DFT results

gamma-P3N5 (Imm2), Sn on the P site (5-fold site), 1-in-12 replacement
functional: mBJ
computed largest spacing between adjacent energy levels near the Fermi level: 3.835 eV
computed E_gap (HOMO-LUMO): 0.000 eV
experiment: P3N5 (amorphous): optical gap = 5.1 eV (film, approximate value)

GeBiSbTe4 (R3m), sheet, 1 layer
functional: optB88-vdW
remark: doubtful
E_vac − E_CBM: 5.20 eV

SiO2, (001) film, ~9 Å thick
functional: rev-vdW-DF2
computed band gap: 3.41 eV

CoC2N2S2 (C2/m), sheet, 1 layer thick
functional: r²SCAN+rVV10
formation energy per atom: 0.10 eV per atom

Rh2Bi (Fm-3m), Al substituting for Bi, 1 in 8
functional: MACE-MPA-0 (machine-learned potential)
substitution energy: -1.62 eV

alpha-TeO2 (P41212), neutral interstitial H atom, oxygen-rich, 24 atoms/cell
functional: PBE
formation energy E_f: 1.11 eV

BeSnAs2 (R3m), (11-20) slab, 6.0 Å thick film
functional: LDA
electron work function: 5.45 eV

Hf3TiC4 (Pmmm), W on the Ti site, 1-in-4 replacement
functional: PBEsol
DOS within ~0.4 eV of E_F: 0.197 states/eV per atom

ScAlN2 (P4/mmm)
functional: PET-OMAD-S (machine-learned potential)
average volume per atom: 9.9 A^3/atom

SnSi4C5 (R3m), neutral missing Sn atom, 40-atom host supercell
functional: LDA
remark: doubtful: the moment doesn't fit the electron count, so bands are partly filled on this k-mesh
net spin magnetic moment per cell: 1.13 μB
max. atomic spin moment m_s: 0.321 μB

HfTiO4 (P21)
functional: HSE06
computed band gap: 4.08 eV
experiment: HfTiO4 (orthorhombic, Pbcn): optical gap = 3.42 eV (nanostructure, nanocrystalline sputtered film, allowed indirect transition, optical transmission)

Nb5CN4 (I4/m), (110) slab, 9.9 Å thick film
functional: PBEsol
DOS within ~0.2 eV of E_F: 0.435 states/eV per atom

HfNbCN (R3m), Si on the C site, biaxial ε_∥ = +1.5% on (0001), doping level 1/7
functional: PBEsol
DOS within ~0.4 eV of E_F: 0.329 states/eV per atom

sellaite (MgF2), neutral missing Mg atom, 24-atom host supercell
functional: PBEsol
remark: doubtful
net spin magnetic moment per cell: 2 μB
max. atomic spin moment m_s: 0.373 μB

AlGaO3 (R3c)
functional: HSE06
computed lowest direct bandgap: 5.846 eV
experiment: AlGaO3 (alloy, R-3c): band gap = 6.45 eV (film, XPS energy-loss onset)

CoFe (P-6m2)
functional: r²SCAN
DOS within ~0.2 eV of E_F: 1.149 states/eV per atom
⟨v_F⟩: 2.815 10⁵ m/s
DOS spin polarization near E_F: -77.89 %
max. atomic spin moment m_s: 2.798 μB
experiment: CoFe (Pm-3m): ordered moment = 2.9 μB (for Fe, ordered alloy, neutron diffraction and magnetometer)

GaAl2PAs2 (P3m1), (11-20) slab, 4.0 Å thick film
functional: PBEsol
surface energy γ: 0.67 J m⁻²

W2MoS3Se3 (Cm), sheet, 1 layer thick
functional: PBE0@PBE
remark: doubtful
E_vac − E_VBM: 6.12 eV

HfZrSi2 (Pmc21), (010) surface, 5.3 Å film
functional: PBE
surface energy γ: 2.25 J m⁻²

HfZrSe4 (C2/m)
functional: PBE+D3(BJ)
average interlayer spacing: 6.057 Å

Ga2Al2As3Sb (Pmm2), Ge on the Sb site, 1-in-4 replacement
functional: PBEsol
unit cell dimension a: 4.054 Å
length of lattice vector b: 8.168 Å
unit cell dimension c: 5.775 Å
⟨d⟩ from the doped site to its 4 NNs: 2.440 Å
relative variation of the volume per atom: -1.443 %

Pb2SeTe (R-3m), (11-20) surface, 4.5 Å film
functional: PBE
average nearest-neighbor distance: 2.906 Å
z_max − z_min of the slab's atomic positions: 2.391 Å
shortest nearest-neighbor distance: 2.854 Å

Ni3Al4 (C2/m), (110) slab, 10.9 Å thick film
functional: AM05
electron work function: 4.25 eV

NbW (Cmme), (110) surface, 9.2 Å film
functional: PBE
surface energy γ: 2.92 J m⁻²